First-principles data

elemental selenium (space group C2) was studied in DFT-LDA (remark: doubtful: it relaxed to a cell whose proportions differ from the given one's by over 8%), where its Hill shear modulus equals 26.28 GPa, its Young's modulus (Voigt–Reuss–Hill average) equals 64.39 GPa and its Poisson's ratio from the Hill-averaged bulk and shear moduli equals 0.225. Measurements on Se (amorphous) find a Young's modulus of 10 GPa and a Poisson's ratio of 0.327 (derived from measured elastic constants). Measurements on Se (trigonal gray, P3121) find a shear modulus of 6.6 GPa (polycrystal).

In3As2P (space group Cmc2_1) was studied in MACE-MPA-0+D3(BJ) (machine-learned potential), where its Hill shear modulus equals 24.85 GPa, its Young's modulus (Voigt–Reuss–Hill average) equals 65.85 GPa, its Poisson's ratio from the Hill-averaged bulk and shear moduli equals 0.325, its hardness (Vickers, empirical estimate) equals 3.752 GPa, its speed of sound (longitudinal, polycrystalline) equals 4.270 km/s and its transverse wave speed cT in a polycrystalline solid equals 2.174 km/s.

gallium(III) phosphide was studied in GFN1-xTB (tight binding), where its Hill shear modulus equals 38.38 GPa, its Young's modulus (Voigt–Reuss–Hill average) equals 97.16 GPa, its C11 equals 105.3 GPa, its C12 equals 51.05 GPa, its C44 equals 48.44 GPa and its Poisson's ratio from the Hill-averaged bulk and shear moduli equals 0.266. Experimentally, GaP (F-43m) has a shear modulus of 56.5 GPa, a Young's modulus of 142 GPa, a C11 of 140.5 GPa (quoted from Yogurtcu et al. 1981), a C12 of 62 GPa (zincblende, 300 K), a C44 of 70.47 GPa (zincblende, single crystal, 300 K, n-type, 1-8e16 cm-3) and a Poisson's ratio of 0.244 (isotropic average of measured elastic constants).

In2PAs (space group Pmn2_1) was studied in DFT (r2SCAN), where its Hill shear modulus equals 31.06 GPa, its Young's modulus (Voigt–Reuss–Hill average) equals 79.98 GPa, its Poisson's ratio from the Hill-averaged bulk and shear moduli equals 0.287, its hardness (Vickers, empirical estimate) equals 4.691 GPa, its speed of sound (longitudinal, polycrystalline) equals 4.498 km/s and its transverse wave speed cT in a polycrystalline solid equals 2.457 km/s.

Within MACE-MPA-0 (machine-learned potential), NiPdGe2 (space group Pmn2_1) is found to have a Hill shear modulus of 44.24 GPa, a Young's modulus (Voigt–Reuss–Hill average) of 118.1 GPa, a Poisson's ratio from the Hill-averaged bulk and shear moduli of 0.335, a speed of sound (longitudinal, polycrystalline) of 4.579 km/s, a transverse wave speed cT in a polycrystalline solid of 2.281 km/s and a θD from the mean sound velocity of 307.9 K.

TaNb2WO8 (space group P-1) was studied in MACE-MPA-0 (machine-learned potential) (remark: doubtful: it relaxed to a cell whose proportions differ from the given one's by over 8%), where its Hill shear modulus equals 53.82 GPa, its Young's modulus (Voigt–Reuss–Hill average) equals 146.7 GPa, its largest normal-mode wavenumber at the simulation cell's Brillouin-zone center equals 587.1 cm⁻¹, its formation energy referenced to the C2/m phases of Nb3WO8 and Ta3WO8 equals -8.962 meV atom⁻¹, its Poisson's ratio from the Hill-averaged bulk and shear moduli equals 0.363 and its speed of sound (longitudinal, polycrystalline) equals 5.760 km/s.

Within SevenNet-0 (machine-learned potential), Ba2SrTi3O9 (space group P-3m1) is found to have a Hill shear modulus of 97.85 GPa, a Young's modulus (Voigt–Reuss–Hill average) of 244.2 GPa, a largest normal-mode wavenumber at the simulation cell's Brillouin-zone center of 730.8 cm⁻¹, a Poisson's ratio from the Hill-averaged bulk and shear moduli of 0.248, a speed of sound (longitudinal, polycrystalline) of 7.223 km/s and a transverse wave speed cT in a polycrystalline solid of 4.181 km/s.

Within DFT (r2SCAN), Sc4Au4Sn3Ge (space group P-43m) is found to have a Hill shear modulus of 49.98 GPa, a Young's modulus (Voigt–Reuss–Hill average) of 128.9 GPa, a formation energy referenced to the F-43m phases of ScAuSn and ScAuGe of 10.42 meV atom⁻¹, a Poisson's ratio from the Hill-averaged bulk and shear moduli of 0.289, a speed of sound (longitudinal, polycrystalline) of 4.374 km/s and a transverse wave speed cT in a polycrystalline solid of 2.382 km/s.

Sn2SiGeO8 (space group P1) was studied in DFT (PBEsol), where its Hill shear modulus equals 12.13 GPa, its Young's modulus (Voigt–Reuss–Hill average) equals 30.42 GPa, its largest normal-mode wavenumber at the simulation cell's Brillouin-zone center equals 1020 cm⁻¹, its formation energy referenced to the C2 phases of SnSiO4 and SnGeO4 equals 5.608 meV atom⁻¹, its Poisson's ratio from the Hill-averaged bulk and shear moduli equals 0.254 and its speed of sound (longitudinal, polycrystalline) equals 3.211 km/s.

Within PET-MAD-S 1.6 (machine-learned potential), Ga4As3N (space group P-43m) is found to have a Hill shear modulus of 45.32 GPa, a Young's modulus (Voigt–Reuss–Hill average) of 114.8 GPa, a formation energy referenced to the F-43m phases of GaAs and GaN of 220.3 meV atom⁻¹, a Poisson's ratio from the Hill-averaged bulk and shear moduli of 0.266, a hardness (Vickers, empirical estimate) of 6.843 GPa and a speed of sound (longitudinal, polycrystalline) of 5.074 km/s.

Within PET-MAD-S 1.6 (machine-learned potential), Si7Ge3CSn3 (space group Cm) is found to have a Hill shear modulus of 46.75 GPa, a Young's modulus (Voigt–Reuss–Hill average) of 116.2 GPa, a largest normal-mode wavenumber at the simulation cell's Brillouin-zone center of 689.0 cm⁻¹, a Poisson's ratio from the Hill-averaged bulk and shear moduli of 0.243, a speed of sound (longitudinal, polycrystalline) of 5.686 km/s and a transverse wave speed cT in a polycrystalline solid of 3.312 km/s.

Within DFT (PBE), Ca6Ge2SO (space group Fm-3m) is found to have a Hill shear modulus of 33.45 GPa, a Young's modulus (Voigt–Reuss–Hill average) of 81.13 GPa, a largest normal-mode wavenumber at the simulation cell's Brillouin-zone center of 352.7 cm⁻¹, a Poisson's ratio from the Hill-averaged bulk and shear moduli of 0.213, a speed of sound (longitudinal, polycrystalline) of 5.617 km/s and a transverse wave speed cT in a polycrystalline solid of 3.393 km/s.